Simulation summary

With WC, we obtain for ScAl3O6 (Cm) (+1.2% biaxial strain in the (100) plane) (remark: doubtful) a CBM effective mass of 0.97 m0.

Calculations on Y2ScAlN4 (Cm) with HSEsol yield a calculated minimum direct band gap of 2.217 eV.

With HSE03, we obtain for a two-dimensional crystal of ZrSnS2Se2 a calculated band gap of 0.2 eV.

With DFT (PBE), we obtain for cubic AgMo3 (Pm-3m) an incompressibility of 221 GPa.

With HSE06@PBE, we obtain for YAlO3 (R-3c) (+1% uniaxial strain along [0001]) a calculated minimum direct band gap of 7.101 eV.

With DFT-LDA, we obtain for tetragonal Pb2HfNbO6 (P4/mmm) a mean density of states in a window of roughly ±0.2 eV centred on E_F of 0.353 states/eV per atom.

With LDA (VWN), we obtain for trigonal ScGe2InTe5 (P3m1) (remark: doubtful) a mean density of states in a window of roughly ±0.2 eV centred on E_F of 0.153 states/eV per atom.

With PBE+U, we obtain for triclinic K2Co2P2O9 (P-1) a highest spin moment of any atom of 2.960 μ_B.

With DFT (PBEsol), we obtain for tetragonal Fe2PtNi (P4mm) (+3% uniaxial strain parallel to [001]) a V/N of 12 Å³/atom.

With rev-vdW-DF2, we obtain for trigonal SnW3S7Se (P3m1) a crystallographic density D_x of 6.975 g/cm3, an average distance from each atom to its closest neighbor of 2.472 Å, an a-axis length of 3.290 Å, a unit cell dimension c of 24.73 Å and an average distance from the Sn site to its 6 nearest neighbors of 2.528 Å.

With DFT (PBE), we obtain for face-centered cubic Pd a mean density of states in a window of roughly ±0.2 eV centred on E_F of 2.242 states/eV per atom, a ⟨v_F⟩ of 2.779 10⁵ m/s, a Voigt–Reuss–Hill shear modulus of 49.36 GPa, a Young's modulus (Voigt–Reuss–Hill average) of 135.0 GPa, a C11 of 206.5 GPa and a C12 of 151.6 GPa. Experiment gives Pd (Fm-3m) a shear modulus of 43.6 GPa (fcc, 298 K, annealed), a Young's modulus of 117 GPa (cold worked), a C11 of 227.1 GPa (single crystal, 300 K) and a C12 of 174.15 GPa (single crystal, 220 K).

With SCAN, we obtain for orthorhombic TiO2 (Pbcn) (in the SnO2 lattice) a calculated minimum direct band gap of 2.512 eV. In experiments on unstrained TiO2 (anatase, I41/amd), the smallest direct gap is 3.5 eV.

Calculations on tetragonal Hf2VN3 (I4/mmm) with PET-OMat-S (machine-learned potential) yield an incompressibility of 246 GPa.

Calculations on orthorhombic MgGeN2 (Pna21) (-1.5% uniaxial strain along [001]) with SevenNet-l3i5 (machine-learned potential) yield a V/N of 12 Å³/atom.

With PET-MAD-S 1.6 (machine-learned potential), we obtain for tetragonal NaInClI (P4/mmm) a formation energy from the elements of -1.2 eV/atom.

With r2SCAN meta-GGA, we obtain for LaScTa2Se8 (Cm) a formation energy from the elements of -1.2 eV/atom.

Calculations on CsHoMnSe3 (Cmcm) with DFT (PBE) yield a formation energy from the elements of -1.6 eV/atom.

With PET-OMat-S (machine-learned potential), we obtain for rhombohedral ScTe2Sb3Se (R3m) (under biaxial strain of -3% in the (10-10) plane) a V/N of 29 Å³/atom.

Calculations on tetragonal SrPbHf2O6 (P4/mmm) with r2SCAN meta-GGA (remark: doubtful) yield a formation energy from the elements of -3.2 eV/atom.

Calculations on orthorhombic TiW2ZrSi4 (Pmm2) with SevenNet-l3i5 (machine-learned potential) yield a V/N of 16 Å³/atom.

With r2SCAN meta-GGA, we obtain for orthorhombic WRuCuAl (Pmmm) (at a pressure of 2.5 GPa) a V/N of 14 Å³/atom.

Calculations on trigonal ScInGaN3 (P3m1) (under biaxial strain of -2.4% in the (10-10) plane) with PET-OMAD-S (machine-learned potential) yield an energy relative to the unstrained structure of 15.03 meV/atom and a mean biaxial stress (tension positive) of -9.614 GPa.

Calculations on monoclinic CoPt2NiSi4 (Pm) (under biaxial strain of +3% in the (001) plane) with PET-OMat-S (machine-learned potential) yield an energy relative to the unstrained structure of 20.59 meV/atom and a mean biaxial stress (tension positive) of 7.719 GPa.

Calculations on tetragonal ordered AlP0.5As0.5 (P-4m2) (under uniaxial strain of +2% in the [110] direction, other dimensions fixed) with MACE-MPA-0 (machine-learned potential) yield an energy relative to the unstrained structure of 3.401 meV/atom and a σ (uniaxial, tension positive) of 2.466 GPa.

Calculations on CrB-type SrSi (Cmcm) with r2SCAN meta-GGA (remark: doubtful) yield a ⟨v_F⟩ of 3.658 10⁵ m/s.

Calculations on cubic Mo (Im-3m) with DFT (PBE) yield a V/N of 16 Å³/atom. Experiment gives it a volume of 15.59 Å³/atom (diffraction).

With r2SCAN meta-GGA, we obtain for hexagonal NaZn3Al (P6/mmm) a crystallographic density D_x of 4.676 g/cm3, an average distance from each atom to its closest neighbor of 2.641 Å, an a-axis length of 5.515 Å, a unit cell dimension c of 6.635 Å and an average distance from the Zn site to its 2 nearest neighbors of 2.554 Å.

With PBE+D3(BJ), we obtain for trigonal W3NbS6Se2 (P3m1) a formation energy from the elements of -0.9 eV/atom.

With WC, we obtain for tetragonal Sr2ZrNbO6 (P4/mmm) a mean density of states in a window of roughly ±0.2 eV centred on E_F of 0.207 states/eV per atom.

With DFT-LDA, we obtain for GeS2 (Ibam) (remark: without LO-TO splitting) a maximum zone-center phonon frequency (no LO-TO splitting) of 440 1/cm.

With DFT (PBEsol), we obtain for orthorhombic ZrNbP (Pnma) (under biaxial strain of +1.2% in the (001) plane) a longest Nb bond length in the first coordination shell of 2.788 Å and a strain perpendicular to the (001) plane of -0.724 %.

Calculations on polar orthorhombic ZrO2 with rigid-ion Morse (force field) yield a Voigt–Reuss–Hill shear modulus of 154.3 GPa, a Young's modulus (Voigt–Reuss–Hill average) of 391.6 GPa, an E − E(P21/c) of -5.28 meV/atom, a Poisson's ratio (Voigt–Reuss–Hill average) of 0.269, a polycrystalline longitudinal elastic wave velocity v_l of 9.040 km/s and a polycrystalline transverse sound velocity of 5.081 km/s. Experiment gives ZrO2 (monoclinic, P21/c) a shear modulus of 96.3 GPa (polycrystal, 298 K). Experiment gives ZrO2 (phase not stated) a Young's modulus of 210 GPa (approximate), a Poisson's ratio of 0.31 (ceramic, sintered), a longitudinal speed of sound of 7020 m/s (ceramic, sample density 5.70 g/cm3) and a transverse speed of sound of 3660 m/s (ceramic, sample density 5.70 g/cm3).